Simulation summary

According to HSE, rhombohedral bismuth (biaxially strained by -1.6% in the (11-20) plane) has a density of states within about 0.2 eV of the Fermi level of 0.051 states/eV per atom, an energy relative to the unstrained cell of 3.805 meV/atom and a mean in-plane stress, positive in tension of -1.014 GPa.

According to HISS, AlTaGe in P4/nmm has a density of states within about 0.2 eV of the Fermi level of 0.332 states/eV per atom.

According to PBEsol+SOC, RhPt₄Al₅ in P4/m, tetragonal (remark: doubtful) has a density of states within about 0.2 eV of the Fermi level of 0.324 states/eV per atom.

At the WC level, Ta2InAl in I-4m2 shows a density of states within about 0.2 eV of the Fermi level of 0.605 states/eV per atom and a mean Fermi velocity of 4.120 10⁵ m/s.

According to DFT-LDA, ordered PtSe₁.₅Te₀.₅ in P3m1, trigonal (uniaxial [1-100] strain of -1%) has a density of states within about 0.2 eV of the Fermi level of 0.313 states/eV per atom.

At the DFT-LDA level, HgCuSe2 in P3m1 shows a density of states within about 0.2 eV of the Fermi level of 0.593 states/eV per atom.

According to r²SCAN, MnGe in P213 has a density of states within about 0.2 eV of the Fermi level of 0.491 states/eV per atom, a spin polarisation near the Fermi level of -15.40 % and a largest spin moment on one atom of 2.853 μB. When it is measured, the ordered moment is 1.83 μB (B20 cubic, for Mn, 10 K, neutron powder diffraction).

At the GGA-PBEsol level, Ag2MnPbSe4 in I-42m (remark: doubtful: it relaxed to a cell whose proportions differ from the given one's by over 8%) shows a density of states within about 0.2 eV of the Fermi level of 0.395 states/eV per atom, a spin polarisation near the Fermi level of 74.40 % and a largest spin moment on one atom of 3.191 μB.

At the DFT-LDA level, HfNb₃N₄ in Pmmm, orthorhombic shows a density of states within about 0.2 eV of the Fermi level of 0.435 states/eV per atom.

At the r²SCAN+SOC level, Sc₄Au₃In in R-3m, rhombohedral (at 4.5 GPa) shows a density of states within about 0.2 eV of the Fermi level of 0.642 states/eV per atom.

At the TPSS level, HfZrSnC in P63mc shows a density of states within about 0.2 eV of the Fermi level of 0.392 states/eV per atom.

According to MS-B86bl, MnFeIrSn in Pmmm, orthorhombic has a density of states within about 0.2 eV of the Fermi level of 0.536 states/eV per atom, a mean Fermi velocity of 3.784 10⁵ m/s, a spin polarisation near the Fermi level of -42.13 % and a largest spin moment on one atom of 3.506 μB.

At the r²SCAN+rVV10 level, WAuNi₂ in I-4m2, tetragonal shows a density of states within about 0.2 eV of the Fermi level of 0.698 states/eV per atom and a mean Fermi velocity of 2.921 10⁵ m/s.

According to r²SCAN+rVV10, NbPd₂ in Immm, orthorhombic has a density of states within about 0.2 eV of the Fermi level of 0.594 states/eV per atom and a mean Fermi velocity of 5.698 10⁵ m/s.

According to HSE06+D3(BJ), Hf₂TiSe₄Te₂ in P3m1, trigonal ([11-20]–[0001] shear strain: +6.75%) has a density of states within about 0.2 eV of the Fermi level of 0.156 states/eV per atom, an energy relative to the unstrained cell of 7.129 meV/atom and a shear stress of 1.372 GPa.

According to rev-vdW-DF2, Cs₃AgTe in P6₃/m, hexagonal (remark: doubtful) has a density of states within about 0.2 eV of the Fermi level of 0.364 states/eV per atom.

At the HSE level, ZrTiZn in I4mm, tetragonal shows a density of states within about 0.2 eV of the Fermi level of 0.662 states/eV per atom, a mean Fermi velocity of 3.883 10⁵ m/s, a shear modulus (Hill average) of 61.59 GPa, a Young's modulus (Hill average) of 155.9 GPa, an elastic constant C11 of 179.4 GPa and an elastic constant C12 of 59.36 GPa.

According to rev-vdW-DF2, MoRu₃ in I4/mmm, tetragonal has a density of states within about 0.2 eV of the Fermi level of 0.904 states/eV per atom and a mean Fermi velocity of 5.038 10⁵ m/s.

At the r²SCAN+SOC level, V2Pt3Ir3 in P-6m2 shows a density of states within about 0.2 eV of the Fermi level of 0.822 states/eV per atom.

At the GGA-PBEsol level, SrPdP in P-6m2 shows a density of states within about 0.2 eV of the Fermi level of 0.424 states/eV per atom, a mean Fermi velocity of 6.419 10⁵ m/s, a shear modulus (Hill average) of 36.74 GPa, a Young's modulus (Hill average) of 96.00 GPa, an elastic constant C11 of 163.6 GPa and an elastic constant C12 of 90.47 GPa.

According to rev-vdW-DF2, TiWVC₃ in P3m1, trigonal (biaxially strained by +1% in the (10-10) plane) has a density of states within about 0.2 eV of the Fermi level of 0.489 states/eV per atom.

According to r²SCAN, Rh2NiAl3 in P4/mmm has a density of states within about 0.2 eV of the Fermi level of 0.395 states/eV per atom, a Drude plasma energy (mean over directions) of 4.957 eV, a Drude plasma energy (in the basal plane) of 5.228 eV, a Drude plasma energy (along c) of 4.364 eV, a resistivity times mean free path, ρλ (mean over directions) of 12.60 10⁻¹⁶ Ω m² and a resistivity times mean free path, ρλ (in the basal plane) of 12.95 10⁻¹⁶ Ω m².

According to r²SCAN, TaFe₂Rh in I4/mmm, tetragonal has a density of states within about 0.2 eV of the Fermi level of 0.519 states/eV per atom, a mean Fermi velocity of 4.082 10⁵ m/s, a spin polarisation near the Fermi level of -56.99 %, a shear modulus (Hill average) of 40.57 GPa, a Young's modulus (Hill average) of 114.2 GPa and an elastic constant C11 of 273.7 GPa.

At the DFT-LDA level, Hf₂GaSb₃ in P-4m2, tetragonal (at 3 GPa) shows a density of states within about 0.2 eV of the Fermi level of 0.374 states/eV per atom.

According to GGA-PBEsol, BaLu₃ in P4/mmm, tetragonal (cell parameters taken from BaLa₃) has a density of states within about 0.2 eV of the Fermi level of 1.948 states/eV per atom, a mean Fermi velocity of 1.909 10⁵ m/s, a Drude plasma energy (mean over directions) of 2.788 eV, a Drude plasma energy (in the basal plane) of 3.154 eV, a Drude plasma energy (along c) of 1.852 eV and a resistivity times mean free path, ρλ (mean over directions) of 17.18 10⁻¹⁶ Ω m².

At the HISS level, AuF2 in Cmce (-2% uniaxial strain along [001]) shows a density of states within about 0.2 eV of the Fermi level of 0.323 states/eV per atom.

At the GGA-PBEsol level, Sc₂MoAl₂Ga in C2/m, monoclinic ([010]–[100] shear strain: +5.4%) shows a density of states within about 0.2 eV of the Fermi level of 0.771 states/eV per atom, an energy relative to the unstrained cell of 13.32 meV/atom and a shear stress of 4.514 GPa.

According to HSE, tantalum monoxide in P4/nmm, tetragonal (cell parameters taken from VO) has a density of states within about 0.2 eV of the Fermi level of 0.279 states/eV per atom and a mean Fermi velocity of 8.532 10⁵ m/s.

At the HSEsol+SOC level, Hf₂Pd₃Ag in P4mm, tetragonal (uniaxial [001] strain of +1%) shows a density of states within about 0.2 eV of the Fermi level of 0.262 states/eV per atom, an energy relative to the unstrained cell of 1.110 meV/atom and a uniaxial stress, positive in tension of 2.013 GPa.

According to r²SCAN, TaCr₂N in Cmmm, orthorhombic has a density of states within about 0.2 eV of the Fermi level of 0.672 states/eV per atom and a mean Fermi velocity of 3.306 10⁵ m/s.

According to optB86b-vdW, RhAuAg4 in Pmmm has a density of states within about 0.2 eV of the Fermi level of 0.620 states/eV per atom, a spin polarisation near the Fermi level of -22.97 % and a largest spin moment on one atom of 0.380 μB.

At the HISS level, Nb₅Ga in P2/m, monoclinic (uniaxial [100] strain of +1.5%) shows a density of states within about 0.2 eV of the Fermi level of 0.728 states/eV per atom.